Pt₃In₈Ga (Pm3̄m) | r²SCAN | formation energy: -0.5 eV per atom
LaRhGe (I4₁md) | HSE (remark: doubtful: it includes the strain energy of another functional's geometry) | formation energy: -1.0 eV per atom
In₂Al₄As₃Sb₃ (Cm) | HSE | formation energy: -0.4 eV per atom
Ir2Ag3PtNi2Al8 (Amm2) | SCAN+rVV10 (remark: doubtful: it includes the strain energy of another functional's geometry) | formation energy: -0.6 eV per atom
LiCd₃Ti₄Al₄Ga₄ (Fmm2) | GGA-PBEsol | formation energy: -0.3 eV per atom
Ce₂YCd₉ (Immm) | LDA (remark: doubtful: it includes the strain energy of another functional's geometry) | formation energy: -0.2 eV per atom
L12 TiAl3 (Pm-3m) | r²SCAN-L | formation energy: -0.4 eV per atom [experimental value: TiAl3 (I4/mmm): formation enthalpy = -148 kJ/mol, or -0.383 eV per atom (at 298 K, by direct reaction calorimetry)]
ZrIrNiAl (F-43m) | r²SCAN | formation energy: -0.8 eV per atom
Sr₂TiNbB₈ (Immm) | RPA@r²SCAN | formation energy: -0.4 eV per atom
Ag2HfCl6 (P-31m) | optB88-vdW (remark: doubtful: it includes the strain energy of another functional's geometry) | formation energy: -1.5 eV per atom
ordered Ga₀.₂Al₀.₈As₀.₆Sb₀.₄ (I4̄m2) | GGA-PBEsol | formation energy: -0.3 eV per atom
HgZn₂S₂Te (Imm2) | PET-MAD-S 1.6 (machine-learned potential) | formation energy: -0.6 eV per atom
TiNi₂Te₃ (P2₁/m) | r²SCAN+D3(BJ) | formation energy: -0.5 eV per atom
Cs₂AgAuCl₂Br₄ (I4/mmm) | r²SCAN+D3(BJ)+SOC (remark: doubtful: it includes the strain energy of another functional's geometry) | formation energy: -1.3 eV per atom
HfAuCuIn (F-43m) | PET-OMAD-S (machine-learned potential) | formation energy: -0.3 eV per atom
Pb₃SeSTe (C2/c) | GGA-PBEsol | formation energy: -0.5 eV per atom
YAgSnTe₃ (P2₁/m) | r²SCAN | formation energy: -0.8 eV per atom
SrAgIn (P-62m) | PET-OMAD-S (machine-learned potential) | formation energy: -0.4 eV per atom
Cd₃ZnHg₂O₆ (C2/m) | LDA (remark: doubtful: it includes the strain energy of another functional's geometry) | formation energy: -1.0 eV per atom
ordered PbSnSe₀.₅Te₀.₂₅S₁.₂₅ (Immm) | vdW-DF2 (remark: doubtful: it includes the strain energy of another functional's geometry) | formation energy: -0.5 eV per atom
In4Te3S (Pm) | GGA-PBEsol | formation energy: -0.3 eV per atom
EuGa (C2/m) | BEEF-vdW (remark: doubtful: it includes the strain energy of another functional's geometry) | formation energy: -0.5 eV per atom
ordered Zr₀.₆₂₅Ti₀.₃₇₅N (P4/mmm) | r²SCAN | formation energy: -1.9 eV per atom
BaAuAl₂Ge (I4mm) | HSE (remark: doubtful: it includes the strain energy of another functional's geometry) | formation energy: -0.6 eV per atom
PdAg3 (P63/mmc) | r²SCAN+D3(BJ) | formation energy: -0.1 eV per atom
ordered InSe₀.₇₅S₀.₂₅ (P1) | SevenNet-0+D3(BJ) (machine-learned potential) (remark: doubtful: it relaxed to a cell whose proportions differ from the given one's by over 8%) | formation energy: -0.5 eV per atom
InSbSnS (R3m) | PET-MAD-S 1.6 (machine-learned potential) | formation energy: -0.2 eV per atom
LaRhGe₂ (Cmcm) | r²SCAN+D3(BJ)-ATM | formation energy: -0.9 eV per atom
Cu₄CaCdSi₂Te₈ (Amm2) | GGA-PBEsol | formation energy: -0.2 eV per atom
ordered Cu₂SiTe₂.₅Se₀.₅ (P1) | PET-OMAD-S (machine-learned potential) | formation energy: 0.0 eV per atom
PoGa₂Se₄ (I4/m) | HSE | formation energy: -0.6 eV per atom
Zr2S3Se (Pmn21) | r²SCAN+D3(BJ) | formation energy: -1.8 eV per atom